Calculated properties

MgNiO2 in R-3m, +2.4% (0001) biaxial strain | PW91 | largest single-site spin moment (m_max) 1.544 μB
Ag4Cr3CoO8 in C2/m | DFT-r2SCAN | largest single-site spin moment (m_max) 2.870 μB
Na2MgMn3O8 in R-3m | PBE+U | largest single-site spin moment (m_max) 3.220 μB
MnZnSe2 in P3m1, -2.4% (11-20) biaxial strain | DFT-PBEsol | largest single-site spin moment (m_max) 4.168 μB | strain-induced change in total energy 7.330 meV atom⁻¹ | mean in-plane stress (negative in compression) -1.895 GPa
Li2CoCl4 in Cmmm | r2SCANh | largest single-site spin moment (m_max) 2.649 μB [experiment: ordered moment = 2.19 μB (for Co, in a crystal that orders only below 7 K, at 3.5 K, by neutron diffraction, on a powder)]
MoPF in P-6m2 | vdW-DF (remark: doubtful) | largest single-site spin moment (m_max) 0.461 μB
NiSeO3F in P2_1/c | DFT-r2SCAN | largest single-site spin moment (m_max) 1.480 μB
EuGaAl3 in I-4m2, -2% (001) biaxial strain | DFT-PBEsol | largest single-site spin moment (m_max) 6.538 μB | strain-induced change in total energy 4.557 meV atom⁻¹ | mean in-plane stress (negative in compression) -1.697 GPa
TiCr2Ge6 in C222, -4.5% (001) biaxial strain | DFT-PBEsol | largest single-site spin moment (m_max) 0.952 μB
CeB6 (cerium hexaboride) in Pm-3m, uniaxial ε_[111] = +1%, ε⊥ = 0 | PBEsol+D3(BJ) | largest single-site spin moment (m_max) 0.544 μB | strain-induced change in total energy 0.806 meV atom⁻¹ | tension-positive uniaxial stress 2.749 GPa [experiment: unstrained CeB6 (CaB6 type, Pm-3m): ordered moment = 0.7 μB (for Ce, 1.3 K)]
CaIrO3 (calcium iridate) in Cmcm | HSE03 (remark: doubtful) | largest single-site spin moment (m_max) 0.476 μB
La3TiO6 in P-62m | HSEsol | largest single-site spin moment (m_max) 0.675 μB